Simulation summary

formula	space group	case	expt.	theory	remark	calculated minimum direct band gap [eV]
monoclinic SSe3Sn4	Pm	-	SSe3Sn4 (alloy, Pnma): band gap 0.99 eV (77 K)	GLLB-SC	-	1.307
CdZn3O4	P3m1	-	CdZn3O4 (alloy, P63mc): band gap 2.46 eV (film, near-band-edge luminescence)	AM05	-	0.206
aluminium arsenide (AlAs)	-	-	smallest direct gap 3.03 eV (zinc blende, 300 K)	GW (G0W0 from LDA)	-	2.567
orthorhombic perovskite barium titanium oxide	-	+1% axial strain in the [010] direction	unstrained BaTiO3 (P4mm): smallest direct gap 3.05 eV (298 K, optical absorption)	HSEsol	-	4.464
orthorhombic HfO4Sn	Pmn21	lattice fixed to that of SnGeO4	-	mBJ	doubtful: the cells may differ in a second way, such as a distortion that only some of them made, so their differences needn't come from the stated change	5.428
orthorhombic GeO6Si2	C222	under biaxial strain of +0.8% in the (010) plane	-	PBEsol+D3(BJ)	-	4.304
tetragonal O6SnSr2Zr	P4/mmm	-	-	HSE06@PBE	-	4.405
monoclinic GeSi	Cm	+1.6% biaxial (001) strain at constant perpendicular cell length	-	PBE	-	0.498
orthorhombic BaHfO6SrTi	Pmm2	under biaxial strain of -3% in the (001) plane	-	GLLB-SC	-	5.207
orthorhombic Cd2MgS4Zn	P2221	-	-	PBE+D3	-	1.959
trigonal AlB2InN4	P3m1	-	-	HSEsol	-	1.990
stishovite (SiO2)	P42/mnm	at 4 GPa	SiO2 (P42/mnm) at ambient pressure: optical gap 8.75 eV (single crystal, 290 K, optical absorption threshold)	rSCAN	-	6.691
rhombohedral Pb4S2SeTe	R3m	-3% biaxial (0001) strain at constant perpendicular cell length	-	PBE	-	0.382
orthorhombic AuCsTe	Pmma	under biaxial strain of -3.6% in the (001) plane	-	HSE06@PBE	-	1.722
Mo2SSe3	-	atomically thin sheet	-	PBE0@PBE	-	2.588
rhombohedral Li9NP2	R-3m	under biaxial strain of +1.5% in the (10-10) plane	-	HSE06@PBE	-	2.120
orthorhombic InLiTe	Pnma	-	-	PBEsol	-	0.937
14H-carborundum	-	-	SiC (cubic, F-43m): smallest direct gap 6.0 eV (300 K)	PBE+D2	-	2.924
hexagonal AlB7N8	P-6m2	-	-	LDA	-	2.612
chalcopyrite LISe	I-42d	-	LiInSe2 (Pna21): band gap 2.83 eV (298 K)	SCAN	-	2.049
IrCo3GeSi3	R3	at 3 GPa	-	HSE06	-	0.167
trigonal AlInSb2	P3m1	+2% axial strain along [11-20] at fixed cross-section	-	HSE06	-	0.777
monoclinic GeO4Sn3	Cm	-	-	HSE06@PBE	-	2.554
monoclinic Pb8S3Se5	P2/m	-	-	r2SCAN	-	0.645
trigonal Cd2MgO3	P-3m1	-	-	GW (G0W0 from PBE)	-	1.522
B1 strontium monoselenide	-	-	smallest direct gap 4.47 eV (NaCl structure, 2 K, at X)	HSE06@PBE	-	3.789
orthorhombic zinc metasilicate (ZnSiO3)	Ibam	+1.5% axial strain along [100] at fixed cross-section	-	HSE06@PBE	-	5.569
rhombohedral MoSeTe	R3m	-	-	LDA (VWN)	-	1.388
orthorhombic HfO8Ti2Zr	Pmmm	-	-	PBEsol	-	2.134
wurtzite gallium monoarsenide	P63mc	-0.75% axial strain in the [0001] direction	unstrained GaAs (cubic, F-43m): band gap 1.42 eV (direct)	r2SCAN	-	1.031
GaInSe2	-	atomically thin sheet, +2.4% in-plane biaxial strain	-	HSE06@PBE	-	2.028
rutile tin(IV) oxide	-	+3% axial strain along [001] at fixed cross-section	unstrained SnO2 (tetragonal, P42/mnm): band gap 3.6 eV	PBE0@PBE	-	3.027